Compound  Symmetry  System  Theory  Remark  Result  experimental value
K2NiF4-type Ca2SiO4  I4/mmm  Sn substituting for Si, 1 in 9  HSE06  -  computed widest gap near the Fermi level 6.115 eV; computed gap between filled and empty levels 6.115 eV  -
Li2NbO3  C2/m, No. 12  In_Nb defect, 1 in every 6 substituted  DD-r2SCANH  -  computed widest gap near the Fermi level 2.405 eV; computed gap between filled and empty levels 2.366 eV  -
AsP5  -  neutral V_P defect (site 4 of 5) in a sheet, 30-atom host supercell  sX-LDA  -  computed widest gap near the Fermi level 0.901 eV; computed gap between filled and empty levels 0.901 eV; net spin moment of the cell 1 μB; largest spin moment on one atom 0.341 μB  -
Mg2ZnS2Se  Cmc21  -  BLYP  -  computed widest gap near the Fermi level 2.930 eV; computed gap between filled and empty levels 2.930 eV  -
H-type La2Si2O7  P-1  In substituting for La (site 1 of 4), 1 in 8  PBEsol0  -  computed widest gap near the Fermi level 5.960 eV; computed gap between filled and empty levels 5.960 eV  -
MgLa2GeO6  R-3  Cd substituting for Mg, 1 in 4  r2SCAN  -  computed widest gap near the Fermi level 4.724 eV; computed gap between filled and empty levels 4.724 eV  -
Na4Tl12TeBr15  Imm2, No. 44  -  HSE06  -  computed widest gap near the Fermi level 1.861 eV; computed gap between filled and empty levels 0.000 eV  -
NaLuRuH6  F-43m  neutral Lu vacancy, 36-atom cell  r2SCANh  -  computed widest gap near the Fermi level 1.394 eV; computed gap between filled and empty levels 0.774 eV; net spin moment of the cell 3 μB; largest spin moment on one atom 0.631 μB  -
Cd6SSe3Te2  Cm, No. 8  -  HSE06  -  computed widest gap near the Fermi level 1.400 eV; computed gap between filled and empty levels 1.400 eV  -
beta-HgS  F-43m  Mn substituting for Hg, 1 in 16  HSE06  -  computed widest gap near the Fermi level 0.444 eV; computed gap between filled and empty levels 0.444 eV; net spin moment of the cell 5 μB; largest spin moment on one atom 4.439 μB  HgS (F-43m): optical gap = 0.54 eV (film, absorption edge from transmission and reflection)
strontium orthostannate  Cmce, No. 64  -  M06-SX  -  computed widest gap near the Fermi level 5.149 eV; computed gap between filled and empty levels 5.149 eV  optical gap = 4.6 eV (roughly, at an unstated temperature, by optical absorption)
Ca3AsP2  P-62m, No. 189  Si_As defect, 1 in every 6 substituted  B3PW91  doubtful  computed widest gap near the Fermi level 0.477 eV; computed gap between filled and empty levels 0.477 eV; net spin moment of the cell 1 μB  -